Simulation summary

Compound	Space group	Case	experiment	Method	Remark	Result
C15 ZrMn2	Fd-3m	-	-	LDA (VWN)	-	magnetic moment per atom 0.4 Bohr magnetons per atom
MnS	R-3m	on the lattice of MnSe	-	DFT-r2SCAN	-	magnetic moment per atom 0.0 Bohr magnetons per atom
simple cubic bismuth	-	-	-	r2SCAN+rVV10	-	average DOS within approximately ±0.2 eV of the Fermi level 0.507 states/eV per atom; average band velocity magnitude at EF 18.02 10⁵ m/s
indium monosulfide	Pnnm, #58	biaxial ε∥ = +2.4%, (100) plane	-	DFT-PBE	-	hole effective mass (harmonic mean over directions) 0.557 m0; E_strain 4.851 meV/atom; mean in-plane normal stress in the tension-positive convention 1.261 GPa
Al1 B1 In1 N3	P3m1, #156	using the GaAlBN3 cell parameters	-	rev-vdW-DF2	-	mean nearest-neighbour (NN) spacing 1.767 Å; average distance from the In site to its 3 nearest neighbors 2.015 Å
Co1 La2 Mn1 Pb2	P-4m2, #115	-	-	DFT-PBEsol	-	mean atomic volume 25 Å³ per atom
Mg1 O3 Zn2	R3, #146	biaxial ε∥ = +0.8%, (0001) plane	-	DFT-PBEsol	-	lattice constant a 5.678 Å; cell length c 15.40 Å; crystallographic density Dx 4.707 g/cm3; mean nearest-neighbour (NN) spacing 1.977 Å; min. Mg–1NN distance 1.971 Å; maximum first-shell Mg–neighbour separation r_max 1.990 Å
WO3	Pm-3m	-1% uniaxial strain along [110]	unstrained WO3 (P21/c): volume = 13.22 Å³/atom (diffraction)	DFT-PBEsol	-	mean atomic volume 14 Å³ per atom
Se5 Sn4 Zn1	I4/mmm, #139	-	-	DFT-HSE06	-	calculated Eg^dir 0.921 eV
C2 Ge2 Si3 Sn1	P3m1, #156	-	-	GFN1-xTB (tight binding)	-	mean atomic volume 17 Å³ per atom
Ca1 Fe1 La1 O6 Ti1	F-43m, #216	-	-	DFT-r2SCAN	-	crystallographic density Dx 5.333 g/cm3; mean nearest-neighbour (NN) spacing 2.096 Å; lattice constant a 7.784 Å; average distance from the Ca site to its 12 nearest neighbors 2.752 Å
SiGe7	Cm	+1% biaxial strain in the (010) plane	-	GFN1-xTB (tight binding)	-	mean atomic volume 24 Å³ per atom
Ir2 Nb1 O8 Ru1	Cmm2, #35	-	-	DFT-PBEsol	-	average DOS within approximately ±0.4 eV of the Fermi level 0.430 states/eV per atom
W3MoS8	P-6m2	+3% biaxial strain in the (0001) plane	-	PBE+D3(BJ)	-	strain perpendicular to the (0001) plane -0.947 %
Hf3S5Se	-	sheet	-	DFT (LDA)	-	calculated Eg^dir 1.576 eV
rock-salt cobalt(II) oxide	-	using the FeO cell parameters	unstrained CoO (rock salt, Fm-3m): ordered moment = 3.8 μB (for Co)	DFT (LDA)	-	average DOS within approximately ±0.2 eV of the Fermi level 1.870 states/eV per atom; average band velocity magnitude at EF 1.201 10⁵ m/s; spin polarization P close to the Fermi level -87.13 %; largest local spin magnetic moment μ_spin 2.508 μ_B
Li2AsPS6	Cm	+2% biaxial strain in the (100) plane	-	DFT-PBE	doubtful	hole effective mass (harmonic mean over directions) 1.081 m0
Al1 B1 Sb2	-	sheet	-	HSE06@PBE	-	valence band maximum below the vacuum level 5.1 eV
Ba2 Nb3 O9 Pb1	P4/mmm, #123	under 5 GPa	-	DFT-r2SCAN	-	mean atomic volume 13 Å³ per atom
N3 Nb2 Zr1	Immm, #71	biaxial ε∥ = -2%, (001) plane	-	DFT-PBEsol	-	average DOS within approximately ±0.2 eV of the Fermi level 0.348 states/eV per atom; E_strain 16.08 meV/atom; mean in-plane normal stress in the tension-positive convention -11.90 GPa
Ga1 Pb1 Ti6	P-6m2, #187	-	-	DFT-PBE	without LO-TO splitting	maximum zone-center phonon frequency (no LO-TO splitting) 267 cm^-1
Cr1 Ge1 Te2	Pnnm, #58	-	-	DFT-PBE	-	maximum first-shell Ge–neighbour separation r_max 2.986 Å
B2 Ca1 O6 Sn1	R-3, #148	under 8 GPa	B2 Ca1 O6 Sn1 (R-3) at ambient pressure: volume = 10.96 Å³/atom (diffraction)	DFT-PBE	-	mean atomic volume 11 Å³ per atom
B4 N3 P1	P-6m2, #187	-	-	r2SCAN+rVV10	-	calculated VBM–CBM gap 0.3 eV
B2 ZrRu	Pm-3m	at 4 GPa	-	DFT-PBE	-	average DOS within approximately ±0.2 eV of the Fermi level 0.296 states/eV per atom
Cs1 Hf2 La1 O6	P4/mmm, #123	-	-	MACE-MPA-0 (machine-learned potential)	-	shear modulus (VRH average) 89.64 GPa; Young's modulus (Voigt–Reuss–Hill average) 228.6 GPa; C11 287.3 GPa; C12 102.5 GPa; C13 103.1 GPa; C33 333.7 GPa
Ge2 Ni1 Pd2 Pt1	P-4m2, #115	-	-	MACE-MPA-0 (machine-learned potential)	-	shear modulus (VRH average) 33.60 GPa; Young's modulus (Voigt–Reuss–Hill average) 94.35 GPa; C11 184.5 GPa; C12 158.0 GPa; C13 132.5 GPa; C33 270.3 GPa
O6 Pb2 Sc1 V1	Amm2, #38	-	-	DFT-r2SCAN	-	compression modulus 83 GPa
MoSeS	P-6m2	-0.75% biaxial strain in the (0001) plane	-	PBE+D3(BJ)	-	hole effective mass (harmonic mean over directions) 0.945 m0; E_strain 1.807 meV/atom; mean in-plane normal stress in the tension-positive convention -1.933 GPa
sodium oxide	Pn-3m, #224	-	-	MACE-MPA-0 (machine-learned potential)	without LO-TO splitting	maximum zone-center phonon frequency (no LO-TO splitting) 436 cm^-1
InGaAsSb	Pmm2	at 2 GPa	-	DFT-r2SCAN	-	average DOS within approximately ±0.2 eV of the Fermi level 0.351 states/eV per atom
rock-salt barium sulfide	Fm-3m, #225	uniaxial [001] strain of +2%, laterally clamped	-	DFT-PBEsol	-	E_strain 3.626 meV/atom; uniaxial stress (tension positive) 1.832 GPa